First-principles data

ZnPbHg4S2Se4 (#8); PBEsol; average volume per atom: 27.7 A^3/atom
CeIr3B (#221), (001) plane strained biaxially by -0.8%; MACE-MPA-0 (machine-learned potential); average volume per atom: 15.4 A^3/atom
Hf3ZrO8 (#111); r2SCAN; average volume per atom: 11.1 A^3/atom
Zn6NAsBi2 (#225); PET-OMat-S (machine-learned potential); average volume per atom: 19.7 A^3/atom
NbS2 (R-3m), +1.2% biaxial strain in the (0001) plane; LDA; average volume per atom: 18.7 A^3/atom
SrAg3 (P63/mmc); PBEsol; average volume per atom: 23.6 A^3/atom
LaLuAsBi (#160), (0001) plane strained biaxially by -1.5%; PBEsol; average volume per atom: 28.0 A^3/atom
C10H22Cl4Se2Sn (#15), under an applied pressure of 1 GPa; r²SCAN+D3(BJ); average volume per atom: 10.5 A^3/atom [lab value: C10H22Cl4Se2Sn (C2/c) at ambient pressure: volume 11.67 Å³/atom (120 K, diffraction)]
SrAg2Ga3 (#191); PET-OMAD-S (machine-learned potential); average volume per atom: 19.6 A^3/atom
LuAu2O4 (#88); PBEsol; average volume per atom: 12.3 A^3/atom
NbAs (#109), -2.25% axial strain in the [110] direction; rVV10; average volume per atom: 18.0 A^3/atom [lab value: unstrained NbAs (I41md): volume 17.39 Å³/atom (diffraction)]
Ta2MoFe (#225); PBEsol; average volume per atom: 15.0 A^3/atom
NiCu3Al (#107); SevenNet-l3i5 (machine-learned potential); average volume per atom: 12.2 A^3/atom
NaCl-type NpS; OFR2; average volume per atom: 20.7 A^3/atom
C6H6S6 (#14), under an applied pressure of 4.5 GPa; rVV10; average volume per atom: 11.4 A^3/atom [lab value: C6H6S6 (P21/c) at ambient pressure: volume 14.51 Å³/atom (293 K, diffraction)]
Sn2ZrSSe5 (#156); rVV10; average volume per atom: 26.3 A^3/atom
HfCl4 (#13); rVV10; average volume per atom: 26.7 A^3/atom [lab value: volume 27.35 Å³/atom (diffraction)]
KZn2I5 (#5); PBEsol; average volume per atom: 39.4 A^3/atom
Mg6Te5Se (#12), -2.4% axial strain in the [010] direction; LAK; average volume per atom: 25.7 A^3/atom
Au2AgCu2Zn2 (#12); HSE06; average volume per atom: 15.0 A^3/atom
Zn3Sb2 (#12), (010) plane strained biaxially by +2.4%; r2SCAN; average volume per atom: 26.3 A^3/atom
GaAs (#63); r2SCAN; average volume per atom: 19.6 A^3/atom [lab value: GaAs (F-43m): volume 22.59 Å³/atom (diffraction)]
Cr4NiGaS8 (F-43m); MACE-MPA-0 (machine-learned potential); average volume per atom: 17.5 A^3/atom
PtZn2Ge (#194), (0001) plane strained biaxially by -1.5%; PBEsol; average volume per atom: 15.4 A^3/atom